DFT results

At the Tersoff (force field) level, 3C-SiC (+3.6% uniaxial strain along [110]) shows a volume of 10.4 Å³/atom. Experiment gives unstrained SiC (F-43m) a volume of 10.35 Å³/atom (diffraction).

At the SevenNet-0 (machine-learned potential) level, TiSiO₄ [Cmmm] shows a volume of 9.3 Å³/atom.